{"compound": "KGdP4O12", "space_group": "C2/c, No. 15", "method": "r²SCAN", "highest phonon frequency [cm-1]": 1352, "mean phonon frequency [cm-1]": 506, "Debye temperature of the mean phonon frequency [K]": 971, "widest phonon gap [cm-1]": 100, "zero point energy [meV/atom]": 94.1, "isochoric specific heat at 298 K [J/(g K)]": 0.564}
{"compound": "BaMg3(P2O7)2", "space_group": "P2_1/c, No. 14", "method": "r²SCAN", "highest phonon frequency [cm-1]": 1247, "highest longitudinal phonon frequency at gamma [cm-1]": 1247, "mean phonon frequency [cm-1]": 500, "Debye temperature of the mean phonon frequency [K]": 960, "widest phonon gap [cm-1]": 164, "zero point energy [meV/atom]": 93.1}
{"compound": "Th3P4-type La3Te4", "method": "r2SCAN+rVV10", "highest phonon frequency [cm-1]": 135, "mean phonon frequency [cm-1]": 93, "Debye temperature of the mean phonon frequency [K]": 178, "widest phonon gap [cm-1]": 0, "zero point energy [meV/atom]": 17.3, "isochoric specific heat at 298 K [J/(g K)]": 0.185, "experiment": "Debye temperature 205 K (calorimetric, low-temperature heat capacity)"}
{"compound": "HgAsP", "space_group": "C2, No. 5", "method": "r2SCAN+rVV10", "highest phonon frequency [cm-1]": 383}
{"compound": "Sc3S2 (scandium sulfide)", "space_group": "R-3m, No. 166", "method": "r²SCAN", "highest phonon frequency [cm-1]": 339, "mean phonon frequency [cm-1]": 223, "Debye temperature of the mean phonon frequency [K]": 427, "widest phonon gap [cm-1]": 65, "zero point energy [meV/atom]": 41.4, "isochoric specific heat at 298 K [J/(g K)]": 0.564}
{"compound": "MgFe(CO3)2", "space_group": "P-1, No. 2", "method": "r2SCAN+U", "highest phonon frequency [cm-1]": 1584, "highest longitudinal phonon frequency at gamma [cm-1]": 1584, "mean phonon frequency [cm-1]": 579, "Debye temperature of the mean phonon frequency [K]": 1111, "widest phonon gap [cm-1]": 285, "zero point energy [meV/atom]": 107.7}
{"compound": "CaVO2 (calcium vanadium oxide)", "space_group": "R-3m, No. 166", "method": "r2SCAN+U", "highest phonon frequency [cm-1]": 577, "mean phonon frequency [cm-1]": 330, "Debye temperature of the mean phonon frequency [K]": 633, "widest phonon gap [cm-1]": 6, "zero point energy [meV/atom]": 61.3, "isochoric specific heat at 298 K [J/(g K)]": 0.651}
{"compound": "BaSeO3", "space_group": "P2_1/m, No. 11", "method": "r²SCAN", "highest phonon frequency [cm-1]": 814, "highest longitudinal phonon frequency at gamma [cm-1]": 814, "mean phonon frequency [cm-1]": 306, "Debye temperature of the mean phonon frequency [K]": 588, "widest phonon gap [cm-1]": 233, "zero point energy [meV/atom]": 57.0}
{"compound": "CaScO(BO3)", "space_group": "Pnma, No. 62", "method": "r²SCAN", "highest phonon frequency [cm-1]": 1373, "highest longitudinal phonon frequency at gamma [cm-1]": 1373, "mean phonon frequency [cm-1]": 469, "Debye temperature of the mean phonon frequency [K]": 899, "widest phonon gap [cm-1]": 276, "zero point energy [meV/atom]": 87.2}
{"compound": "CuNiF4 (copper nickel fluoride)", "space_group": "P2_1/c, No. 14", "method": "r2SCAN+U", "highest phonon frequency [cm-1]": 597, "highest longitudinal phonon frequency at gamma [cm-1]": 597, "mean phonon frequency [cm-1]": 279, "Debye temperature of the mean phonon frequency [K]": 535, "widest phonon gap [cm-1]": 13, "zero point energy [meV/atom]": 51.8}
{"compound": "orthorhombic AgGaS2", "method": "r²SCAN", "highest phonon frequency [cm-1]": 392, "highest longitudinal phonon frequency at gamma [cm-1]": 392, "mean phonon frequency [cm-1]": 194, "Debye temperature of the mean phonon frequency [K]": 372, "widest phonon gap [cm-1]": 42, "zero point energy [meV/atom]": 36.1, "experiment": "AgGaS2 (I-42d): Debye temperature 255 K (T → 0 K)"}
{"compound": "Sn2GeSe3", "space_group": "Immm, No. 71", "method": "r2SCAN+rVV10", "remark": "may be too low, without LO-TO splitting", "highest phonon frequency [cm-1]": 177}
{"compound": "C5H8F4N2O", "space_group": "C2/c, No. 15", "method": "r2SCAN+rVV10", "highest phonon frequency [cm-1]": 3106, "mean phonon frequency [cm-1]": 1049, "Debye temperature of the mean phonon frequency [K]": 2013, "widest phonon gap [cm-1]": 1518, "zero point energy [meV/atom]": 195.2, "isochoric specific heat at 298 K [J/(g K)]": 1.07}
{"compound": "Mg3BN3", "space_group": "P6_3/m, No. 176", "method": "r²SCAN", "highest phonon frequency [cm-1]": 1115, "highest longitudinal phonon frequency at gamma [cm-1]": 1115, "mean phonon frequency [cm-1]": 489, "Debye temperature of the mean phonon frequency [K]": 938, "widest phonon gap [cm-1]": 115, "zero point energy [meV/atom]": 90.9}
{"compound": "GeOSe", "space_group": "P2_1/c, No. 14", "method": "r2SCAN+rVV10", "highest phonon frequency [cm-1]": 926, "highest longitudinal phonon frequency at gamma [cm-1]": 925, "mean phonon frequency [cm-1]": 281, "Debye temperature of the mean phonon frequency [K]": 539, "widest phonon gap [cm-1]": 248, "zero point energy [meV/atom]": 52.3}
{"compound": "Ag2MgTiS4 (silver magnesium titanium sulfide)", "space_group": "I-4, No. 82", "method": "r²SCAN", "highest phonon frequency [cm-1]": 450, "highest longitudinal phonon frequency at gamma [cm-1]": 450, "mean phonon frequency [cm-1]": 199, "Debye temperature of the mean phonon frequency [K]": 383, "widest phonon gap [cm-1]": 38, "zero point energy [meV/atom]": 37.1}